First-principles data

crystal & symmetry & system & functional & volume per atom [Å3/atom] & measured \\
\hline
SiGeO4 & P1 & at 4 GPa & r2SCAN & 11.8 & - \\
Sn$_{4}$SiGe$_{3}$ & #160 & - & r²SCAN+rVV10 & 28.2 & - \\
TaNbCu3In3 & P4mm & - & LDA & 16.4 & - \\
HfOSe & #129 & - & MS0 & 14.4 & - \\
Na$_{2}$AuCoO$_{4}$ & #8 & biaxially strained by +1.5% in the (100) plane & r²SCAN+rVV10 & 13.8 & - \\
RbNiSbF$_{6}$ & #143 & - & HSE06 & 18.0 & - \\
CsK3Ag2As2 & Pm & - & PBEsol & 30.7 & - \\
Pt$_{2}$AgAu$_{5}$ & #139 & uniaxial strain ∥ [110]: -1% & r2SCAN & 16.8 & - \\
Cs2KAlCl6 & Fm-3m, No. 225 & - & PBEsol & 29.4 & - \\
CsZn4BiAs2 & P4/mmm & under uniaxial strain of +2% in the [001] direction & r2SCAN & 25.7 & - \\
InGaAl2P4 & P-42m & - & TM & 21.3 & - \\
BiTe & #225 & - & PET-OMAD-S (machine-learned potential) & 32.6 & volume 33.85 Å³/atom (diffraction) \\